Calculated properties

WC gives 2H-BaMnO3 [P63/mmc] (spins ferromagnetic) a net magnetic moment μ of 0.60 μB per atom.
PBE predicts that ZrAl2BaO6 [P4/mmm, no. 123] (remark: doubtful) has a hole effective mass (harmonic mean over directions) of 1.961 m₀.
AM05 predicts that Al2Ru [I4/mmm, no. 139] (remark: doubtful: it includes the strain energy of another functional's geometry) has a formation enthalpy of -0.65 eV atom⁻¹.
PBE predicts that PdNiSn2 [Pmc21] (+3% uniaxial strain along [010], other dimensions held) has a DOS within ~0.2 eV of EF of 0.298 states/eV per atom.
r²SCAN gives a sheet of NbMoTe4 a DOS within ~0.2 eV of EF of 0.308 states/eV per atom.
r²SCAN gives Sc2Se3 [Pnma] (+1% biaxial strain in the (100) plane) a maximum first-shell Sc–neighbour separation r_max of 2.847 Å and an out-of-plane strain normal to (100) of -0.756 %.
PBEsol predicts that Pb2SrBaO6 [Fm-3m, no. 225] (at the lattice parameters of BaSrTi2O6) has an average nearest-neighbor distance of 2.134 Å and an avg. NN distance at the Pb site (6 neighbors) of 1.971 Å.
MACE-MPA-0 (machine-learned potential) gives PtTa3Si4 [Pm, no. 6] ((001) in-plane biaxial strain of -1%) (remark: doubtful: it relaxed to a cell whose proportions differ from the given one's by over 8%) an energy difference ΔE with respect to the unstrained lattice of 1.462 meV/atom and a mean in-plane stress σ∥ (positive = tensile) of -1.605 GPa.
PBEsol predicts that NiPdCoMn [Pmmm, no. 47] ((001) in-plane biaxial strain of +0.5%) has a DOS within ~0.2 eV of EF of 1.245 states/eV per atom, a spin polarization near the Fermi level of -13.10 %, a maximum local spin moment of 3.160 μB, an energy difference ΔE with respect to the unstrained lattice of 0.281 meV/atom and a mean in-plane stress σ∥ (positive = tensile) of 1.121 GPa.
PBEsol predicts that Cu3Sr2O5 [Immm, no. 71] ((100) in-plane biaxial strain of -3%) has a maximum first-shell Sr–neighbour separation r_max of 2.713 Å and an out-of-plane strain normal to (100) of 3.086 %.
PBE gives stannite copper manganese tin selenide [I-42m, no. 121] a DOS within ~0.2 eV of EF of 0.190 states/eV per atom, a spin polarization near the Fermi level of 9.06 % and a maximum local spin moment of 4.573 μB.
HSE06@PBE predicts that Al2YLaO6 [R32, no. 155] has a calculated band gap Eg of 6.68 eV.
When unstrained TiO2 (P42/mnm) is measured, the volume is 10.39 Å³/atom (diffraction). LDA predicts that titanium dioxide [P6_422, no. 181] ((0001) in-plane biaxial strain of -1%) has an atomic volume of 19.0 Å³ per atom.
SCAN gives Al3NAs2 [P3m1, no. 156] (at the lattice parameters of Al3NP2) a calculated band gap Eg of 0.00 eV.
r²SCAN gives a 2D sheet of InSbSeTe2 a formation enthalpy of -0.31 eV atom⁻¹.
revPBE predicts that Sn3HfO8 [P-42m, no. 111] has a calculated smallest valence-to-conduction band gap at the same k-point of 1.249 eV.
Measurements on AgGaS2 (I-42d) find a band gap of 2.73 eV. HSE06@PBE predicts that chalcopyrite silver gallium sulfide has a calculated smallest valence-to-conduction band gap at the same k-point of 2.168 eV.
r²SCAN predicts that MoCaSe2Cl [I-4m2, no. 119] (at the lattice parameters of CaMoS2Cl) has a DOS within ~0.2 eV of EF of 0.491 states/eV per atom.
SevenNet-l3i5 (machine-learned potential) predicts that ZrHfSr2O6 [Fm-3m, no. 225] has an atomic volume of 14.5 Å³ per atom.
revTPSS predicts that rock salt titanium nitride has a DOS within ~0.2 eV of EF of 0.412 states/eV per atom and a Fermi velocity averaged over the Fermi surface of 7.213 10⁵ m/s.
PBE predicts that SnTiBa2O6 [P4/mmm, no. 123] ((001) in-plane biaxial strain of -0.75%) has an out-of-plane strain normal to (001) of 0.541 %.
PBE gives lanthanum scandate [P-3m1, no. 164] a formation enthalpy of -3.32 eV atom⁻¹.
MACE-MPA-0 (machine-learned potential) predicts that VNiTe4 [P2_1/m, no. 11] (-2.4% [010] uniaxial strain) has an energy difference ΔE with respect to the unstrained lattice of 1.471 meV/atom and a uniaxial tensile stress (negative in compression) of -0.757 GPa.
PBEsol predicts that vacancy-ordered double perovskite cesium hexachlorostannate ((001) in-plane biaxial strain of +2%) has a lowest optical-branch frequency at the BZ center (negative for an imaginary mode) of 43.36 1/cm.
PBEsol predicts that RuCoNi2Si8 [R3m] (+2.25% shear strain between [1-100] and [0001]) has a DOS within ~0.4 eV of EF of 0.277 states/eV per atom, an energy difference ΔE with respect to the unstrained lattice of 1.186 meV/atom and a τ of 1.298 GPa.
PBE predicts that TaNbRu2 [I4/mmm] (at 7.5 GPa) has a lattice parameter a of 4.287 Å, a c-axis length of 6.756 Å, a theoretical density of 12.73 g cm⁻³, an average nearest-neighbor distance of 2.729 Å, a distance from niobium to the closest atom in its first coordination shell of 2.729 Å and a maximum first-shell Nb–neighbour separation r_max of 3.378 Å.
Measurements on unstrained MgO (Fm-3m) find a band gap of 7.77 eV. LDA predicts that wurtzite magnesium oxide [P6_3mc, no. 186] (+1.6% [11-20] uniaxial strain) has a calculated smallest valence-to-conduction band gap at the same k-point of 3.278 eV.
PBE+D3(BJ) predicts that Zn2BiBr [R3m] (remark: without LO-TO splitting) has a top zone-centre optical mode of 196 1/cm.
HSE06 gives Cd3Hg3S5Se [P3m1] (-3% biaxial strain in the (0001) plane) a calculated smallest valence-to-conduction band gap at the same k-point of 0.880 eV.
GW (G₀W₀@PBE) gives AlInAsP [Pmm2, no. 25] (+2% strain along the [100] axis, no transverse cell relaxation) a calculated smallest valence-to-conduction band gap at the same k-point of 1.448 eV.
PBE gives Ni4TbB4 [P4_2/n, no. 86] an atomic volume of 10.5 Å³ per atom.
LDA predicts that NbTi2CN2 [Imm2, no. 44] has a DOS within ~0.2 eV of EF of 0.368 states/eV per atom.